Simulation summary

Crystal; Symmetry; System; Theory; Remark; Result; lab value
B1 HfN; -; +2.4% uniaxial strain parallel to [111]; hybrid DFT (HSE06); -; average volume per atom 11.7 Å3/atom; unstrained HfN (Fm-3m): volume = 11.53 Å³/atom (diffraction)
quaternary Heusler CrFeCoGe; F-43m; -; DFT-PBEsol; -; average volume per atom 11.2 Å3/atom; -
Ge2Sb2Se5; Cm, No. 8; +0.5% uniaxial strain parallel to [100]; GW (G0W0 from HSE06); doubtful; calculated VBM–CBM gap 0.24 eV; -
Cd4Hf3SnO12; P-1, No. 2; +3% uniaxial strain parallel to [001]; DFT-PBEsol; -; average volume per atom 12.4 Å3/atom; -
TiSn3S4Se4; Pm, No. 6; -1.5% uniaxial strain parallel to [010]; r²SCAN+rVV10; -; "lattice parameter along the a axis 6.478 Å; unit cell dimension b 3.627 Å; c lattice constant 12.24 Å; mass density 4.899 g/cm^3; average distance from each atom to its closest neighbor 2.563 Å; minimum distance from Ti to its nearest neighbors 2.416 Å"; -
La4Zn2Al; R-3m, No. 166; -; DFT-PBEsol; -; "electronic DOS in a window of about ±0.2 eV centered on the Fermi energy 1.008 states/eV per atom; G_VRH 8.92 GPa; VRH-averaged elastic modulus E 24.98 GPa; C11 57.69 GPa; C12 49.67 GPa; C13 17.86 GPa"; -
CH4N2Te; P21212, No. 18; at 0.5 gigapascals; r²SCAN+rVV10; -; direction-averaged hole mass m_h (harmonic mean) 0.803 m₀; -
Fe6PtPdNi2; P4mm, No. 99; (001)-plane biaxial strain: -4.5%; hybrid DFT (HSE06); -; magnetization M 2.03 Bohr magnetons per atom; -